the InGa2AlP4(0 1 0) surface in Cm (5.9 Å film) was studied in PBE0@PBE, where its computed bandgap energy equals 1.90 eV.
A slab cut parallel to the (001) plane of TaAl12 (about 8 Å thick, with Ag for the outermost Al) was studied in DFT-HSE06 (remark: doubtful: this k-mesh is coarse for a metal), where its workfunction equals 4.38 eV.
Within SevenNet-l3i5 (machine-learned potential), chromium incorporated on the molybdenum sublattice in WMoTe4 in P-6m2 (1 in 4) (remark: doubtful: it includes the strain energy of another functional's geometry) is found to have a substitution energy of 0.82 eV.
Measurements on GeO2 (P42/mnm) find a formation enthalpy of -580.1 kJ/mol (298.15 K). Within SCAN, rutile germania (remark: doubtful: it includes the strain energy of another functional's geometry) is found to have a formation energy per atom of -1.86 eV per atom.
In experiments on bulk TiO2 (anatase, I41/amd), the smallest direct gap is 3.98 eV (experiment quoted from earlier work). Within RPBE, a (0 1 0) slab of TiO2 (titanium dioxide) in Pnma (9.4 Å film) is found to have a computed minimum direct band gap of 3.085 eV.
Indium incorporated on the titanium sublattice in manganese titanate-I (1 in 8) was studied in DFT-PBEsol, where its total spin moment m_s of the cell equals 0.999 μ_B and its maximum spin magnetic moment on a single atom equals 4.226 μ_B.
TaNb3C3 in R3m was studied in DFT-PBE, where its lattice constant a equals 3.140 angstrom and its unit-cell edge length c equals 30.75 angstrom.
When SiO2 (P6422) is measured, the volume is 13.23 Å³/atom (diffraction). SiO2 (silica) in P6422 was studied in DFT-PBEsol, where its V/N equals 13.9 Å^3/atom.
the wurtzite boron phosphide(10-10) surface in P63mc (16.6 Å film) was studied in RPBE, where its ionization potential equals 4.85 eV.
the pseudobrookite ferric titanate(0 0 1) surface (5.1 Å film) was studied in DFT-PBE (remark: not the ground state), where its workfunction equals 5.49 eV.
Experiment gives GaN (P63mc) an ionisation energy of 7.5 eV (p-type; sum of electron affinity and band gap). Within vdW-DF-cx, the zinc-blende gallium nitride(1 1 0) surface in F-43m (6.4 Å film) is found to have an ionization potential of 5.89 eV.
Within DFT-PBEsol, FeTeS in Pmn21 is found to have a V/N of 16.6 Å^3/atom.
In the lab, Au (fcc, Fm-3m) shows a mean surface energy of 1.4 J/m². The (110) surface of Au in Im-3m (4.6 Å film) was studied in DFT-PBEsol, where its E_surf equals 1.08 J m⁻².
NbWS3Se in P3m1 was studied in r2SCAN+rVV10 (remark: doubtful), where its density of electronic states g(E) within roughly 0.4 eV on either side of the Fermi level equals 0.379 states/eV per atom.
Al3InGa2Se4S2 in Cm was studied in PBE+D3(BJ), where its V/N equals 24.3 Å^3/atom.
Within vdW-DF-cx, cadmium incorporated on the gallium sublattice in YGa2 in P6/mmm (1 in 16) (remark: doubtful: it includes the strain energy of another functional's geometry) is found to have a substitution energy of 0.82 eV.
The (001) surface of NbV2Si6 in C222 (6.4 Å film) was studied in DFT-PBE, where its E_surf equals 2.17 J m⁻².
Within RPBE, a slab cut parallel to the (100) plane of VO2 (vanadium dioxide) (about 9 Å thick, with S for the outermost O) is found to have a density of electronic states g(E) within roughly 0.2 eV on either side of the Fermi level of 0.363 states/eV per atom, a spin polarization P close to the Fermi level of 89.95 % and a maximum spin magnetic moment on a single atom of 1.399 μ_B.
Within DFT-PBEsol, KTl2Li3I3Br3 in Cm is found to have a formation energy per atom of -1.29 eV per atom.
the alpha-rhodium(III) oxide(0001) surface (9.4 Å film) was studied in WC, where its conduction band minimum below the vacuum level equals 4.47 eV.
Within vdW-DF-cx, lutetium incorporated on the tantalum sublattice in TaNbSSe3 in P3m1 (1 in 4) (remark: doubtful: it includes the strain energy of another functional's geometry) is found to have a substitution energy of -0.72 eV.
the Cd5S4Se(11-20) surface in R3m (4.2 Å film) was studied in DFT-r2SCAN, where its conduction band minimum below the vacuum level equals 3.72 eV.
Within PBE0, a nanosheet of Ti4N4Cl3Br in Fmm2 (1 layer) is found to have a computed bandgap energy of 2.33 eV.
Within WC, In substituting for Mg in alpha-MgH2 in P42/mnm (1 in 16) (remark: doubtful) is found to have a total spin moment m_s of the cell of 0.068 μ_B and a maximum spin magnetic moment on a single atom of 0.013 μ_B.
Within DFT-PBE, germanium incorporated on the silicon sublattice (next to 4 Si and 4 Ti) in C49 titanium disilicide in Cmcm (12.5% Ge) is found to have a density of electronic states g(E) within roughly 0.4 eV on either side of the Fermi level of 0.303 states/eV per atom.
Within DFT-r2SCAN, a neutral phosphorus-on-boron antisite (site 1 of 4) in B6N5P in R3 (48-atom cell, from the pure elements) is found to have a ΔE_f of 7.05 eV.
the Sc2Pb(10-10) surface in P63/mmc (8.9 Å film) was studied in SevenNet-0 (machine-learned potential), where its E_surf equals 1.06 J m⁻².
Within PBE+D3, a neutral H interstitial in CsKAg4Cl4IBr in Pm (24-atom cell) is found to have a computed max. energy gap near E_F of 1.167 eV and a computed energy gap between occupied and unoccupied states of 0.000 eV.
Within MACE-MPA-0 (machine-learned potential), lead incorporated on the silver sublattice in Mg2PdAg in P4/mmm (1 in 8) is found to have a substitution energy of 0.58 eV.
A (110) film of MgAu (about 9 Å thick, with Cd for the outermost Mg) was studied in DFT-PBEsol, where its workfunction equals 4.53 eV.
Within PET-OMAD-S (machine-learned potential), arsenic incorporated on the silicon sublattice in Co3NiSi8 in Pm-3m (1 in 16) is found to have a substitution energy of 0.93 eV.
A nanosheet of HfPtS2Te2 in Pm (2 layers) was studied in DFT (LDA), where its density of electronic states g(E) within roughly 0.2 eV on either side of the Fermi level equals 0.255 states/eV per atom.